Calculated properties

Task: estimate the r2SCAN+U result for orthorhombic MnGdGe2O7 (Cmme, No. 67).
Answer: largest spin moment within a sphere 6.89 μB, mean spin splitting in the top 1 eV of filled states 0.031 eV and mean spin splitting in the bottom 1 eV of empty states 0.017 eV

Task: estimate the r2SCAN result for orthorhombic AlFe (Imma, No. 74).
Answer: largest spin moment within a sphere 2.38 μB
When AlFe (Pm-3m) is measured, the ordered moment is 0 μB (for Fe).